First-principles data

According to DFT (PBEsol), Ta5Zr2HfSi4 in Cmm2, #35 has an electronic DOS in a window of about ±0.4 eV centered on the Fermi energy of 0.562 states/eV per atom.
Experimentally, Cr2NiO4 (Fddd) has an ordered moment of 1.83 μB (for Ni, 2 K, neutron powder diffraction). At the DFT (PBE) level, spinel Cr2NiO4 in Fd-3m, #227 shows an electronic DOS in a window of about ±0.4 eV centered on the Fermi energy of 0.480 states/eV per atom, a DOS spin polarization near EF of 98.64 % and a maximum atom-resolved spin moment of 2.654 μB.